Crystal, Symmetry, Case, Method, Remark, Result, observed
Al2NP, P3m1, -, PET-OMat-S (machine-learned potential), -, bulk modulus 105 GPa, -
As1 S1 Sb1 Te2, -, "2D sheet, -1% equibiaxial in-plane strain", PBE0@PBE, -, calculated smallest direct gap 1.874 eV, -
ordered Sn₀.₁₂₅Si₀.₃₇₅Ge₀.₅, R3m, "(0001) biaxial strain, ε = -1.5%", GFN1-xTB (tight binding), -, "density of states within about 0.2 eV of the Fermi level 0.075 states/eV per atom; energy relative to the unstrained cell 4.898 meV/atom; mean in-plane stress, positive in tension -2.087 GPa", -
wurtzite cadmium telluride, P6₃mc, -, SevenNet-l3i5 (machine-learned potential), -, volume 36.4 Å³/atom, CdTe (F-43m): volume = 34.01 Å³/atom (diffraction)
cubic strontium titanate, -, +1.5% [001] uniaxial strain, PBEsol+U, -, volume 11.9 Å³/atom, unstrained SrTiO3 (Pm-3m): volume = 11.85 Å³/atom (diffraction)
Mg1 P4 Rh6, P-6m2, "(0001) biaxial strain, ε = +1%", r2SCAN meta-GGA, -, lattice constant a 7.097 Å; lattice constant c 3.490 Å; density 8.351 g/cm³; mean distance to the nearest neighbour 2.422 Å; shortest distance from Mg to its first shell of neighbours 2.878 Å; longest distance from Mg to its first shell of neighbours 2.931 Å, "unstrained Mg1 P4 Rh6 (P-6m2): a = 7.029, c = 3.519 Å (X-ray diffraction)"
silver, -, pressurized to 6 GPa, GFN1-xTB (tight binding), -, volume 18.1 Å³/atom, "Ag (Fm-3m) at ambient pressure: volume = 17.05 Å³/atom (293 K, diffraction)"
ordered Zr₁.₅Ti₁.₅Hg, R32, -, DFT-LDA, -, lowest optical phonon at the zone centre (negative if imaginary) 86.58 cm⁻¹, -
MnPtNi2, Pmmm, -, WC, -, net magnetic moment 1.18 μB/atom, -
yttrium niobate, P2₁/c, -2.4% [001] uniaxial strain, revPBE, doubtful: the differences between the cells may be largely numerical noise or rounding, hole mass (harmonic mean over directions) 5.491 m_e, -
Al1 B1 Sb2, Amm2, -, r2SCAN+rVV10, doubtful: it includes the strain energy of another functional's geometry, formation energy 0.71 eV/atom, -
lanthanum yttrium sulfide, P3m1, -0.5% [11-20] uniaxial strain, DFT-LDA, -, "energy relative to the unstrained cell 0.049 meV/atom; uniaxial stress, positive in tension -0.133 GPa", -
Fe2PtNi, Cmmm, +3% biaxial strain in the (010) plane, DFT-LDA, doubtful, energy relative to the unstrained cell 22.09 meV/atom, -
hcp Cd, P63/mmc, +2.25% uniaxial strain along [11-20], r2SCAN meta-GGA, -, lowest optical phonon at the zone centre (negative if imaginary) 31.58 cm⁻¹, -
Hf2ZrMoN4, P3m1, +1% biaxial strain in the (0001) plane, DFT (PBEsol), -, volume 11.5 Å³/atom, -
Bi1 Eu1 Pt5, R-3, -, PBE+U, -, volume 19.8 Å³/atom, -
Cd1 Hf4 O10 Zn1, Amm2, -, r2SCAN meta-GGA, -, volume 13.8 Å³/atom, -
mercury telluride, F-43m, -, r2SCAN meta-GGA, -, density 7.654 g/cm³; mean distance to the nearest neighbour 2.849 Å; lattice constant a 6.579 Å; mean distance from the Hg site to its 4 nearest neighbours 2.849 Å, "density = 8.1 g/cm³ (zincblende, 300 K), a = 6.429 Å (sphalerite, 298 K)"
Co1 Fe3 Ni2, P4/mmm, -, MEAM (force field), -, bulk modulus 190 GPa, -
Au1 Cu2 Ni6 Sn3, Immm, "(100) biaxial strain, ε = +2%", DFT (PBEsol), -, longest distance from Cu to its first shell of neighbours 2.852 Å; strain normal to the (100) plane -2.091 %, -
Ge5 Pb1 Si3 Zr1, P1, -, DFT-LDA, -, volume 20.5 Å³/atom, -
BP, P-6m2, -, PW91, doubtful: it includes the strain energy of another functional's geometry, energy relative to the zinc blende structure 1334 meV/atom, -
In1 Na3 O2, Pmmm, -, MACE-MPA-0 (machine-learned potential), -, bulk modulus 35 GPa, -
Ge4 Ni2 Pd1 Ru1, Pm, -, DFT-LDA, doubtful: it includes the strain energy of another functional's geometry, formation energy -0.37 eV/atom, -
Cu2 Mo1 Se6 Sn1, R3, in the Cu₂SnMoS₆ lattice, RPBE, -, density of states within about 0.2 eV of the Fermi level 0.406 states/eV per atom, -
CoAgAl2, P4/mmm, -1% biaxial strain in the (001) plane, DFT (PBE), -, net magnetic moment 0.12 μB/atom, -
Mo1 O8 Re1 W2, -, "2D sheet, +1.5% equibiaxial in-plane strain", DFT-LDA, -, calculated band gap 0.00 eV, -
Ga1 Li2 Pt1, F-43m, -, DFT (PBE), -, volume 14.0 Å³/atom, volume = 13.97 Å³/atom (diffraction)
Pb2TiRuO6, P4/mmm, -, DFT (PBE), -, volume 12.5 Å³/atom, -
HfCoNiSi2, I-4m2, -0.5% uniaxial strain along [110], PET-OMat-S (machine-learned potential), -, "energy relative to the unstrained cell 0.209 meV/atom; uniaxial stress, positive in tension -1.072 GPa", -
Ag1 Al2 Cu2, R3m, -, DFT (PBE), -, "density of states within about 0.2 eV of the Fermi level 0.294 states/eV per atom; Drude plasma energy (mean over directions) 7.093 eV; Drude plasma energy (in the basal plane) 7.127 eV; Drude plasma energy (along c) 7.025 eV; resistivity times mean free path, ρλ (mean over directions) 9.929 10⁻¹⁶ Ω m²; resistivity times mean free path, ρλ (in the basal plane) 9.319 10⁻¹⁶ Ω m²", -
S2 Se1 Zn3, P3m1, "(0001) biaxial strain, ε = +1.2%", HSE06@PBE, -, calculated band gap 2.54 eV, -